Computed values

crystal; space group; method; V/N [Å³ per atom]; observed
LiBO2; #36; PBEsol; 9.6; LiBO2 (P21/c): volume = 9.26 Å³/atom (diffraction)
Bi2TmO4Br; #123; r2SCAN+rVV10; 16.8; volume = 16.95 Å³/atom (diffraction)
CuLiNa2Te2; #160; r2SCAN; 25.5; -
Ta3As2Te2; #166; r2SCAN+rVV10; 21.3; -
BiAgCa; #62; r2SCAN+rVV10; 26.1; -
MgTm3; #225; PBE; 28.3; -
Al2LiC2; #164; PBE; 11.2; -
KB2F7; C2; PBE; 18.5; -
AuLaBa2O6; #12; r2SCAN; 15.9; -
MoNaRbO4; #4; r2SCAN; 18.6; -
ScCoN; #129; r2SCAN; 11.7; -
BeNi3Co2; #123; r2SCAN; 10.0; -
PtCs2I6; #225; PBE; 45.3; volume = 38.59 Å³/atom (diffraction)
Rh2YCa; #123; r2SCAN; 19.9; -
Si7B6O23; #146; r2SCAN; 14.2; -
Po2S3; Pnma; r2SCAN; 27.8; -
Ag3CsS2; #166; r2SCAN; 34.2; Ag3CsS2 (C2/m): volume = 24.09 Å³/atom (diffraction)
CuMo2Te2I; P-6m2; r2SCAN; 32.8; -
GaCu2TlTe4; #82; r2SCAN; 29.4; -
Mg2ZnBeS4; I-4; r2SCAN; 19.6; -
TaNiTe2; #53; r2SCAN; 23.7; -
Cd14Au3Sr2; #166; r2SCAN; 22.5; -
Co3Si2O5(OH)4; P31m; r2SCAN+U+rVV10; 9.9; -
Sc5Cs4S10; #12; r2SCAN; 26.8; -